| crystal | space group | theory | V/N [Å³/atom] | experiment |
|---|---|---|---|---|
| brezinaite (Cr3S4) | C2/m | r2SCAN | 16.7 | volume 15.71 Å³/atom (diffraction) |
| TlSn2Se3 | Immm | r²SCAN+rVV10 | 26.9 | - |
| GaMo4Se4S4 | F-43m | r2SCAN | 19.9 | - |
| Mg3Mn2O7 | Cmc21 | r²SCAN+U | 9.4 | - |
| HfTi3N | Pm | r2SCAN | 15.5 | - |
| Tm2Ir3Ga9 | Cmcm | r2SCAN | 16.3 | - |
| LiBaB3S6 | Cc | r²SCAN+rVV10 | 21.7 | volume 22.00 Å³/atom (diffraction) |
| Pt2Cu | P-3m1 | r2SCAN | 14.2 | - |
| LuPaO4 | P4/mmm | r2SCAN | 12.5 | - |
| Y5S4Br | I4/m | r2SCAN | 21.8 | - |
| Ti2VO6 | P42/mnm | r²SCAN+U | 10.2 | - |
| Cu2AlBSe4 | I-4 | r²SCANh | 19.2 | - |
| Er2NiIn2Sn4 | Cmmm | r²SCAN+rVV10 | 23.2 | - |
| chalcopyrite LiAlTe2 | - | B3LYP | 31.1 | - |
| CaSiO3 | I41/a | HSE06 | 11.0 | CaSiO3 (P-1): volume 13.26 Å³/atom (diffraction) |
| K3Hg4F12 | Pm | r²SCAN+rVV10 | 17.4 | - |
| Sc7Ge2Te2 | Imm2 | r²SCAN+rVV10 | 22.2 | - |
| MnSb2Se4 | C2/m | r²SCAN+rVV10 | 26.1 | - |
| CdGaSbTe | Pmn21 | HSE06 | 31.9 | - |
| Mg2SeS | R3m | r2SCAN | 24.4 | - |
| 2H β-GaSe | - | optB86b-vdW | 25.0 | volume 24.24 Å³/atom (diffraction) |
| Ti2SbP | P63/mmc | r2SCAN | 18.0 | - |
| NiGeS | Pca21 | r2SCAN | 14.8 | - |
| scheelite-type SmAsO4 | - | HSE06 | 12.3 | - |
| Bi4MgTe7 | P-3m1 | HSE06+D3 | 31.1 | - |
| Sc4IrTe | Pnma | r²SCAN+rVV10 | 21.5 | - |
| LiGeNbO5 | Pnma | r²SCAN+rVV10 | 12.1 | volume 12.18 Å³/atom (diffraction) |
| V2Ru2Ge | I4/mmm | r2SCAN | 13.3 | - |
| CsCl-type YMg | - | r2SCAN | 27.8 | volume 27.20 Å³/atom (diffraction) |
| YNiBC | P4/nmm | r2SCAN | 12.0 | - |
| B20 RhSi | P213 | PBEsol | 12.8 | RhSi (P21/c): volume 13.04 Å³/atom (diffraction) |
| Bi24O33(PO4)2 | P222 | r2SCAN | 16.0 | - |